Compound & Symmetry & Case & expt. & Functional & Remark & Result \\
\hline
β-quartz SiO2 & - & +1.5% [1-100] uniaxial strain & unstrained SiO2 (P6222): volume = 13.23 Å³/atom (diffraction) & non-SCC DFTB (tight binding) & - & volume per atom 13.1 Å³ per atom \\
Sn2Ge2SSe3 & Pm & at 4.5 GPa & - & r2SCAN+rVV10 & - & unit-cell parameter a 4.287 Å; b-axis lattice constant 3.872 Å; c lattice constant 10.77 Å; ρ_calc 6.056 g cm⁻³; mean nearest-neighbor separation 2.565 Å; shortest bond length from Sn to its first coordination sphere 2.578 Å \\
PbPSe3 & - & 2D sheet & - & PBEsol & - & mean in-plane stiffness (2D Young's modulus) 15.94 N/m \\
SiGe & Imm2 & +2% (001) biaxial strain & - & SevenNet-0 (machine-learned potential) & - & volume per atom 22.6 Å³ per atom \\
Y2Sc3N5 & C2/m & +2% (100) biaxial strain & - & r²SCAN & - & strain energy Es 12.75 meV per atom; avg. in-plane stress (+ = tension) 7.949 GPa \\
TaNbO5 & Pm & +1.2% (010) biaxial strain & - & PBE & - & unit-cell parameter a 3.913 Å; b-axis lattice constant 3.868 Å; c lattice constant 6.923 Å; ρ_calc 5.832 g cm⁻³; mean nearest-neighbor separation 1.931 Å; shortest bond length from Ta to its first coordination sphere 1.936 Å \\
SrI2 & Fm-3m & +3% (001) biaxial strain & - & PBE & - & harmonic mean of the directional hole effective masses 0.630 m₀; strain energy Es 10.40 meV per atom; avg. in-plane stress (+ = tension) 1.437 GPa \\
Cr3ZrCN3 & P3m1 & - & - & PET-OMat-S (machine-learned potential) & - & VRH shear modulus G 151.5 GPa; Hill Young's modulus EH 376.8 GPa; C11 376.4 GPa; C12 95.41 GPa; C13 181.3 GPa; C33 658.6 GPa \\
In2AlAs3 & Cc & -1% (010) biaxial strain & - & HSE06@PBE & - & calculated energy gap 1.09 eV \\
Ba4PbSn5O15 & P4/mmm & sheared by +2.25% between the [100] and [001] axes & - & r²SCAN & - & mean nearest-neighbor separation 2.224 Å; shortest bond length from Ba to its first coordination sphere 2.891 Å; maximum first-shell Ba–neighbour separation r_max 2.958 Å \\
Al2Se2Te & R-3m & - & - & PBE+D3(BJ) & - & volume per atom 22.8 Å³ per atom \\
Pt2GeSi & P4/mmm & - & - & PBE & - & density of states N(E) averaged over approximately EF ± 0.2 eV 0.497 states/eV per atom; average band velocity magnitude at EF 6.272 10⁵ m/s \\
YScGa2O6 & P21/c & - & - & HSE06 & - & calculated energy gap 3.97 eV \\
MnP-type IrSi & - & - & - & PBE & - & density of states N(E) averaged over approximately EF ± 0.4 eV 0.396 states/eV per atom \\
GeSSe & - & 2D sheet & - & PBEsol & doubtful & workfunction 5.65 eV \\
Pt2Hg2O7 & Fd-3m & constrained to the Ru2Hg2O7 lattice & - & PBE & doubtful: the average over energy may be far from the value at the Fermi level itself, and can even change the other way & density of states N(E) averaged over approximately EF ± 0.4 eV 0.492 states/eV per atom \\